Calculated properties

* GaAl2PAs2 (P3m1): PBEsol minimum optical phonon frequency ω<sub>min</sub> at the Γ point (imaginary modes negative) 61.07 1/cm, average high-frequency dielectric constant 10.25, n<sub>∞</sub> (orientational average) 3.202
* FeSi-type ruthenium monosilicide: PBEsol VRH Poisson's ratio 0.294, longitudinal sound velocity v<sub>l</sub> (polycrystalline) 6.747 km s⁻¹, v<sub>t</sub> (polycrystal) 3.645 km s⁻¹, Debye characteristic temperature from elastic data 516.4 K
* hexagonal ordered Sn<sub>0.5</sub>Si<sub>0.5</sub>O<sub>2</sub> (P6<sub>3</sub>, no. 173), -2% isotropic strain within the (0001) plane: PBE out-of-plane strain ε<sub>⊥</sub> for the (0001) orientation 0.775 %
* cubic antiperovskite Ba<sub>3</sub>NSb: LDA minimum optical phonon frequency ω<sub>min</sub> at the Γ point (imaginary modes negative) -196.1 1/cm
* orthorhombic LuGaSn (Imma, no. 74), external pressure of 4.5 GPa: PBE largest Sn–ligand distance in the first coordination shell 3.421 Å, volume strain ε<sub>V</sub> -7.299 %
* tetragonal ZnNiPCl (I-4m2, no. 119), external pressure of 6 GPa: PBE volume strain ε<sub>V</sub> -6.319 %
* cubic AuAgCd<sub>2</sub> (Fm-3m, no. 225), lattice parameters set to AuAgZn<sub>2</sub> values: PBE (remark: without LO-TO splitting) ω<sub>max</sub>(Γ) 187 1/cm
* L12 Ni<sub>3</sub>Ge (Pm-3m, no. 221): PBEsol (remark: without LO-TO splitting) ω<sub>max</sub>(Γ) 301 1/cm
* rhombohedral NbRu (R-3m, no. 166): PBE cell volume per atom 16.1 A^3/atom; vs experiment: NbRu (P4/mmm): volume = 15.88 Å³/atom (diffraction)
* trigonal ordered In<sub>0.125</sub>Ga<sub>0.875</sub>Se (P3m1, no. 156): r2SCAN+D3(BJ) m<sub>e</sub>* 0.13 m0
* hexagonal NiAg (P-6m2, no. 187): LDA (remark: doubtful) total magnetic moment per atom 0.06 μB per atom
* orthorhombic TiNbO<sub>4</sub> (Imm2, no. 44): SevenNet-l3i5 (machine-learned potential) (remark: without LO-TO splitting) ω<sub>max</sub>(Γ) 646 1/cm
* orthorhombic Ti<sub>2</sub>N<sub>2</sub>O (Cmc2<sub>1</sub>, no. 36): MACE-MPA-0 (machine-learned potential) minimum optical phonon frequency ω<sub>min</sub> at the Γ point (imaginary modes negative) 80.33 1/cm
* trigonal Ga<sub>3</sub>As<sub>2</sub>Sb (P3m1, no. 156), applied [11-20]–[1-100] shear of +6.75%: PBEsol mean nearest-neighbour distance 2.472 Å, minimum distance from Ga to its nearest neighbors 2.441 Å, largest Ga–ligand distance in the first coordination shell 2.644 Å
* orthorhombic BaPbZr<sub>2</sub>O<sub>6</sub> (Pmm2, no. 25): rSCAN (remark: doubtful: it includes the strain energy of another functional's geometry) formation enthalpy -3.20 eV per atom
* CoNi4Si10 (I4/m), at 2.5 GPa: r2SCAN density of states N(E) averaged over approximately E<sub>F</sub> ± 0.4 eV 0.187 states/eV per atom
* orthorhombic KMnPtF<sub>5</sub> (Imma, no. 74): r2SCAN total magnetic moment per atom 0.00 μB per atom
* monoclinic Nb<sub>2</sub>W<sub>2</sub>Se<sub>5</sub>Te<sub>3</sub> (Pm, no. 6): r2SCAN+D3(BJ) ρ 7.943 g/cm^3, mean nearest-neighbour distance 2.609 Å, cell parameter a 6.003 Å, length of lattice vector b 3.465 Å, lattice parameter c 13.38 Å, interaxial angle β in the conventional cell 90.20 deg
* NbNiAl2 (I-4m2), +3% biaxial strain in the (001) plane, other dimensions held: PBE (remark: without LO-TO splitting) ω<sub>max</sub>(Γ) 328 1/cm
* tetragonal Ti<sub>2</sub>Nb<sub>2</sub>Co<sub>5</sub>Ni (P4/mmm, no. 123): LDA total magnetic moment per atom 0.25 μB per atom
* orthorhombic Co<sub>2</sub>AlNi (Pmmm, no. 47): EAM (force field) minimum optical phonon frequency ω<sub>min</sub> at the Γ point (imaginary modes negative) 109.7 1/cm
* BiInO2S (I4mm): SevenNet-l3i5 (machine-learned potential) minimum optical phonon frequency ω<sub>min</sub> at the Γ point (imaginary modes negative) -81.94 1/cm
* orthorhombic GePbCSn (Pmm2, no. 25): PET-MAD-S 1.6 (machine-learned potential) (remark: doubtful: it relaxed to a cell whose proportions differ from the given one's by over 8%; without LO-TO splitting) ω<sub>max</sub>(Γ) 516 1/cm
* monoclinic Ru<sub>3</sub>Cu<sub>4</sub>Al<sub>3</sub> (Pm, no. 6), external pressure of 2.5 GPa: LDA cell volume per atom 12.3 A^3/atom
* BC8 germanium: PBEsol cell parameter a 6.948 Å, ρ 5.753 g/cm^3, mean nearest-neighbour distance 2.456 Å; vs experiment: a = 6.932 Å (BC8, 298 K, metastable, recovered from high pressure, powder X-ray diffraction), density = 5846 kg/m³ (δ, cubic, metastable, decompressed from high pressure)
* CsGeI2Br (Pmmm), -1% biaxial strain in the (001) plane: r2SCAN minimum optical phonon frequency ω<sub>min</sub> at the Γ point (imaginary modes negative) -108.7 1/cm
* Sc2InN3 (C2/m), -2.4% biaxial strain in the (001) plane: LDA m<sub>e</sub>* 0.37 m0
* orthorhombic TaCSi (Fdd2, no. 43), external pressure of 1.5 GPa: AM05 computed energy gap 0.00 eV
* hexagonal ZrRuC (P-62m, no. 189), +2.4% isotropic strain within the (11-20) plane: PBEsol computed energy gap 0.00 eV
* monoclinic Cu<sub>2</sub>In<sub>2</sub>S<sub>3</sub>Se (C2, no. 5): vdW-DF-C09 formation enthalpy -0.56 eV per atom
* trigonal SnSi<sub>5</sub>C<sub>6</sub> (P31m, no. 157): PET-OMat-S (machine-learned potential) second-order elastic constant C<sub>44</sub> 134.7 GPa, VRH Poisson's ratio 0.175, estimated Vickers hardness (empirical correlation) 24.00 GPa, longitudinal sound velocity v<sub>l</sub> (polycrystalline) 9.988 km s⁻¹, v<sub>t</sub> (polycrystal) 6.268 km s⁻¹, Debye characteristic temperature from elastic data 914.8 K
* orthorhombic TiRh<sub>2</sub>CuAl<sub>8</sub> (Cmmm, no. 65): MACE-MPA-0 (machine-learned potential) cell volume per atom 17.6 A^3/atom